{"compound": "PdV₂Ta₃", "space_group": "Cmmm, No. 65", "method": "SCAN", "calculated VBM–CBM gap [eV]": 0.00}
{"compound": "GaCuV₂", "space_group": "P2₁/m, No. 11", "method": "HSE12s", "remark": "doubtful", "calculated VBM–CBM gap [eV]": 0.00}
{"compound": "Au6AgSn8", "space_group": "R-3", "system": "(10-11) surface, 13.1 Å film", "method": "HISS", "calculated VBM–CBM gap [eV]": 0.00}
{"compound": "HfGeSe₄", "space_group": "I4₁/a, No. 88", "method": "hybrid DFT (HSE06)", "calculated VBM–CBM gap [eV]": 0.00}
{"compound": "ordered Cd₀.₅Zn₀.₅O", "space_group": "Pna2₁, No. 33", "system": "(0 1 0)-oriented surface, 10.3 Å film", "method": "DFT (LDA)", "calculated VBM–CBM gap [eV]": 0.61}
{"compound": "Nb", "space_group": "Cccm, No. 66", "system": "(0 0 1)-oriented surface, 4.8 Å film", "method": "HSE12s+SOC", "calculated VBM–CBM gap [eV]": 0.00, "expt.": "bulk Nb (phase not stated): band gap = 0 eV (a metal, no gap)"}
{"compound": "LiFrPo", "space_group": "P4/nmm, No. 129", "system": "(1 0 0)-oriented surface, 10.3 Å film", "method": "hybrid DFT (HSE06)", "calculated VBM–CBM gap [eV]": 1.84}
{"compound": "Tl₂BeSiTe₄", "system": "film with its surfaces parallel to the (100) planes, about 8 Å thick (on the ordered crystal's own axes)", "method": "BEEF-vdW", "calculated VBM–CBM gap [eV]": 0.62}
{"compound": "AlGaO₃", "space_group": "P2₁/m, No. 11", "method": "DSH", "calculated VBM–CBM gap [eV]": 7.18, "expt.": "AlGaO3 (alloy, R-3c): band gap = 6.45 eV (film, XPS energy-loss onset)"}
{"compound": "MoRbBr₆", "space_group": "R3̄m, No. 166", "method": "hybrid DFT (HSE06)", "calculated VBM–CBM gap [eV]": 1.00}
{"compound": "ordered Hg₀.₅Zn₀.₅S", "space_group": "Pna2₁, No. 33", "system": "(0 1 0)-oriented surface, 4.0 Å film", "method": "EV93", "calculated VBM–CBM gap [eV]": 2.31}
{"compound": "Cd4Sn2SeS7", "space_group": "Pm", "method": "optPBE-vdW", "calculated VBM–CBM gap [eV]": 1.52}
{"compound": "Ni₂Sc₂Si", "space_group": "Immm, No. 71", "system": "(1 0 0)-oriented surface, 5.8 Å film", "method": "DFT (r2SCAN)", "calculated VBM–CBM gap [eV]": 0.00}
{"compound": "Ni₂Co₄FeHf₂", "space_group": "C2, No. 5", "method": "PBEsol+DMFT", "calculated VBM–CBM gap [eV]": 0.00}
{"compound": "PbCdCu₂Te₄", "space_group": "Fmm2, No. 42", "method": "WC", "calculated VBM–CBM gap [eV]": 0.00}
{"compound": "TlKCl₂", "space_group": "Fm3̄m, No. 225", "method": "DFT-PBEsol", "calculated VBM–CBM gap [eV]": 3.54}
{"compound": "In₂Ag₃Au₂", "space_group": "C2/m, No. 12", "method": "hybrid DFT (HSE06)", "calculated VBM–CBM gap [eV]": 0.00}
{"compound": "U₂O₂Te", "space_group": "I4/mmm, No. 139", "system": "(1 0 1)-oriented surface, 11.1 Å film", "method": "DFT-PBEsol", "remark": "doubtful", "calculated VBM–CBM gap [eV]": 0.00}
{"compound": "MgZrN2", "system": "(001) film, about 11 Å thick ({11-20} on the underlying hexagonal axes), with Cd for the outermost Mg", "method": "HSEsol", "calculated VBM–CBM gap [eV]": 2.27}
{"compound": "Sr5CaO6", "space_group": "C2/m", "method": "vdW-DF3-opt2", "calculated VBM–CBM gap [eV]": 3.29}
{"compound": "Sn₂Ti₂NbS₁₀", "space_group": "C2/m, No. 12", "system": "nanosheet, 2 layers", "method": "HSE06+D3(BJ)", "calculated VBM–CBM gap [eV]": 0.00}
{"compound": "Sn₂ZrS₂Se₄", "space_group": "Cm, No. 8", "method": "HSE06+D3(BJ)", "calculated VBM–CBM gap [eV]": 0.94}
{"compound": "AuPdPt₂Mg₄", "space_group": "R3̄m, No. 166", "system": "(101̄0)-oriented surface, 6.5 Å film", "method": "hybrid DFT (HSE06)", "calculated VBM–CBM gap [eV]": 0.00}
{"compound": "CoFeSr₂N₄", "space_group": "Cmc2₁, No. 36", "method": "DFT-PBEsol", "calculated VBM–CBM gap [eV]": 0.00}